Crystal	Symmetry	Case	experiment	Theory	Remark	Result
B1 germanium carbide	-	-	-	PBE	-	density of states N(E) averaged over approximately EF ± 0.2 eV 0.415 states/eV per atom; mean magnitude of the group velocity on the Fermi surface 6.841 10⁵ m/s
PtCoNi2Si4	Pm	+1.6% uniaxial strain along [010]	-	PBEsol	-	density of states N(E) averaged over approximately EF ± 0.2 eV 0.282 states/eV per atom; energy difference ΔE with respect to the unstrained lattice 0.963 meV atom⁻¹; uniaxial normal stress (compression negative) 1.795 GPa
Rh3Ge2Se2	R-3m, No. 166	-	-	LDA	-	density of states N(E) averaged over approximately EF ± 0.2 eV 0.385 states/eV per atom
CoHfSi	F-43m, No. 216	-	-	PBEsol	-	density of states N(E) averaged over approximately EF ± 0.2 eV 1.451 states/eV per atom; mean magnitude of the group velocity on the Fermi surface 1.712 10⁵ m/s; degree of spin polarisation around EF -24.13 %; arithmetic mean of the Voigt and Reuss shear moduli 50.08 GPa; polycrystalline Young's modulus (Hill) 136.5 GPa; elastic stiffness coefficient c11 265.4 GPa
Ga3InAs2Sb2	Pm, No. 6	-3% biaxial strain in the (001) plane	-	PBE	doubtful	density of states N(E) averaged over approximately EF ± 0.2 eV 0.087 states/eV per atom
Co2GaAl	P4/mmm	+0.8% biaxial strain in the (100) plane	-	optB88-vdW	-	density of states N(E) averaged over approximately EF ± 0.2 eV 0.554 states/eV per atom; mean magnitude of the group velocity on the Fermi surface 2.492 10⁵ m/s; energy difference ΔE with respect to the unstrained lattice 0.753 meV atom⁻¹; half-trace of the in-plane stress tensor (compression negative) 1.737 GPa
NiCo2Fe3	P4/mmm, No. 123	-	-	PBEsol	-	density of states N(E) averaged over approximately EF ± 0.2 eV 1.096 states/eV per atom; degree of spin polarisation around EF -71.48 %; largest local spin magnetic moment μ_spin 2.786 μB
MnGa2GeTe5	P3m1, No. 156	-	-	PBEsol	-	density of states N(E) averaged over approximately EF ± 0.2 eV 0.445 states/eV per atom; degree of spin polarisation around EF 2.35 %; largest local spin magnetic moment μ_spin 3.863 μB
rutile WO2	P42/mnm	-	-	TPSS	doubtful	density of states N(E) averaged over approximately EF ± 0.2 eV 0.249 states/eV per atom
NbTa	Cmmm, No. 65	+0.75% shear strain between [010] and [001]	-	PBE	-	density of states N(E) averaged over approximately EF ± 0.2 eV 1.435 states/eV per atom; mean magnitude of the group velocity on the Fermi surface 5.234 10⁵ m/s; energy difference ΔE with respect to the unstrained lattice 0.169 meV atom⁻¹; shearing stress 0.409 GPa
C15 ZrV2	Fd-3m	-	-	revPBE	-	density of states N(E) averaged over approximately EF ± 0.2 eV 2.083 states/eV per atom
α′-FeCo	-	-	ordered moment 2.9 μB (for Fe)	PBEsol	-	density of states N(E) averaged over approximately EF ± 0.2 eV 0.691 states/eV per atom; mean magnitude of the group velocity on the Fermi surface 3.980 10⁵ m/s; degree of spin polarisation around EF -56.60 %; largest local spin magnetic moment μ_spin 2.800 μB; energy relative to the Amm2 phase -48.70 meV atom⁻¹
MoRuCN	P-6m2, No. 187	at 4 GPa	-	r2SCAN	-	density of states N(E) averaged over approximately EF ± 0.2 eV 0.665 states/eV per atom
Sn2PdIn5	Pmm2, No. 25	-	-	PBEsol	-	density of states N(E) averaged over approximately EF ± 0.2 eV 0.430 states/eV per atom
GaIrCu2	Fm-3m, No. 225	at 15 GPa	-	LDA	-	density of states N(E) averaged over approximately EF ± 0.2 eV 0.420 states/eV per atom; mean magnitude of the group velocity on the Fermi surface 7.167 10⁵ m/s
Mn2Pb2Te5	P-3m1, No. 164	-	-	LDA	-	density of states N(E) averaged over approximately EF ± 0.2 eV 0.399 states/eV per atom; degree of spin polarisation around EF 59.15 %; largest local spin magnetic moment μ_spin 3.793 μB
Mo2LiNaO4	C2/m, No. 12	+1.6% biaxial strain in the (100) plane, other dimensions held	-	PBEsol	doubtful	density of states N(E) averaged over approximately EF ± 0.2 eV 0.121 states/eV per atom
SnWS2Se2	-	two-dimensional crystal	-	PBE	-	density of states N(E) averaged over approximately EF ± 0.2 eV 0.253 states/eV per atom
NbMoO5	Amm2	-2.25% biaxial strain in the (001) plane, other dimensions held	-	PBE	-	density of states N(E) averaged over approximately EF ± 0.2 eV 0.313 states/eV per atom; degree of spin polarisation around EF -4.18 %
La2AsO2	I4/mmm, No. 139	-	-	SCAN	doubtful	density of states N(E) averaged over approximately EF ± 0.2 eV 0.210 states/eV per atom
KNa3Ga6	I4mm	+3% biaxial strain in the (001) plane	-	LDA	doubtful: the k-mesh, or the interpolation on it, may be too coarse	density of states N(E) averaged over approximately EF ± 0.2 eV 0.080 states/eV per atom
GaAgPtMg	F-43m, No. 216	at 2 GPa	-	PBEsol	-	density of states N(E) averaged over approximately EF ± 0.2 eV 0.307 states/eV per atom; mean magnitude of the group velocity on the Fermi surface 10.52 10⁵ m/s
NbWCaKO6	F-43m, No. 216	at 5 GPa	-	r2SCAN	-	density of states N(E) averaged over approximately EF ± 0.2 eV 0.227 states/eV per atom
GdRu2Si2	I4/mmm	-	ordered moment 6.98 μB (tetragonal ThCr2Si2-type, for Gd, 5 K, neutron powder diffraction)	PBEsol	-	density of states N(E) averaged over approximately EF ± 0.2 eV 0.541 states/eV per atom; degree of spin polarisation around EF -10.86 %; largest local spin magnetic moment μ_spin 6.813 μB